Calculated properties

Within LDA, a 2D slab of GeSb₂Te₄ (GST124) (R3m) (number of layers: 1) (remark: doubtful) is found to have a VBM depth below vacuum of 4.79 eV. GaInSe₃ (R32) was studied in r2SCAN (remark: doubtful: the average over energy may be far from the value at the Fermi level itself, and can even change the other way), where its density of states within about 0.4 eV of the Fermi energy equals 0.258 states/eV per atom. The (11-20) surface of CdHgTe2 (P3m1) (4.6 Å film) was studied in r2SCAN, where its electron affinity (EA) equals 3.38 eV. TaNbN (P4/nmm) was studied in PBE, where its compression modulus equals 255 GPa. Within r2SCAN, a neutral O vacancy (site 3 of 8) in ZrTi3O8 (Pm) (24-atom cell) is found to have a computed largest eigenvalue gap in the neighborhood of the Fermi level of 2.857 eV and a computed energy gap between occupied and unoccupied states of 0.335 eV. the (0 1 0) SnSi₃CGe₃ surface (Cm) (7.6 Å thick film) was studied in vdW-DF, where its E_vac − EF equals 3.84 eV. Within PBE, F substituting for O (site 3 of 3) in RuIr3O8 (Cmmm) (6.25% F) is found to have a density of states within about 0.4 eV of the Fermi energy of 0.493 states/eV per atom. The (110) surface of SrAg2 (Imma) (8.0 Å film) was studied in r2SCAN (remark: doubtful: it includes the strain energy of another functional's geometry), where its specific surface energy equals 0.81 J m⁻². Within PBE+D3(BJ), SbGaSe₂Te (R3m) is found to have an average volume per atom of 25.1 Å^3/atom. The (100) surface of Ge5Sn (I-4m2) (4.1 Å film, hydrogen-capped) was studied in PBEsol, where its distance between the slab's top and bottom atomic planes, not counting H equals 2.103 Å and its d_min (non-H atoms only) equals 2.425 Å. Within PBE, SiGe5C4 (Cm) is found to have an average volume per atom of 13.9 Å^3/atom. In₅Al₃O₁₂ (P1) was studied in PBEsol (remark: doubtful: it includes the strain energy of another functional's geometry), where its ΔHf equals -2.24 eV per atom. Within PBEsol, MgZnSnGeO6 (R3) is found to have a second-order elastic constant C33 of 242.9 GPa, a second-order elastic constant C44 of 57.58 GPa, a maximum phonon frequency at Γ (simulation cell) of 644.2 cm-1, an alloy formation enthalpy from the R3 parent compounds MgZnGe₂O₆ and MgZnSn₂O₆ of 13.81 meV atom⁻¹, a Poisson's ratio (Voigt–Reuss–Hill average) of 0.302 and a polycrystalline P-wave velocity of 6.714 km/s. Within PW91, HgPdCs₂ICl₅ (I4mm) (remark: doubtful: the cell and its end members may not have kept one structure) is found to have an alloy formation enthalpy from the I4/mmm parent compounds Cs₂PdHgCl₆ and Cs₂PdHgI₆ of 5.121 meV atom⁻¹. The (1 0 0) surface plane of HfGeO₄ (hafnium germanate) (Cmmm) (9.8 Å thick film) was studied in SevenNet-0+D3(BJ) (machine-learned potential), where its specific surface energy equals 1.25 J m⁻². Within r2SCAN, Vac_V⁰ (4-fold site) in NiCoVSi₃ (R3m) (36 atoms/cell) is found to have a mean outward relaxation of the nearest neighbours around the defect of 0.080 Å and a largest host-atom relaxation distance of 0.126 Å. Within PBE, the (1 0 0) Al₆P₃Sb₂As surface (C2) (18.4 Å thick film) is found to have an average nearest-neighbor distance ⟨dNN⟩ of 2.443 Å, an extent of the slab's atomic coordinates along the surface normal of 17.18 Å and a minimum nearest-neighbour distance of 2.342 Å. Within PBE, B_Ge (site 2 of 2) in GeO₂ (germania) (Cmmm) (doped with 12.5% boron and biaxially strained by +0.75% in the (110) plane) (remark: doubtful: the moment doesn't fit the electron count, so bands are partly filled on this k-mesh) is found to have a total spin magnetic moment of the cell of 0.655 μ_B and a maximum site-projected spin moment of 0.152 μ_B. Within PBE, YSc2InN4 (I-4m2) is found to have a computed electronic band gap of 0.80 eV. Within PBEsol, the (0001) surface of Mg3P2 (P-3m1) (13.0 Å film) is found to have an electron affinity (EA) of 2.20 eV. Within LDA, a sheet of Sb2SeTe2 (R3m) (2 layers) is found to have a computed electronic band gap of 0.31 eV. As measured, bulk Sb2SeTe2 (alloy, R-3m) has a band gap of 0.38 eV (4.2 K, infrared transmission). Within PBE, a film with its surfaces parallel to the (101̄0) planes of AuS (gold monosulfide) (~10 Å thick) is found to have a density of states within about 0.2 eV of the Fermi energy of 0.819 states/eV per atom. A (010) film of Y3Sc2InN6 (about 7 Å thick ({110} on the underlying tetragonal axes)) was studied in r2SCAN, where its VBM depth below vacuum equals 3.45 eV. NbTiO₄ (Cmmm) was studied in PBEsol (remark: doubtful), where its density of states within about 0.4 eV of the Fermi energy equals 0.470 states/eV per atom.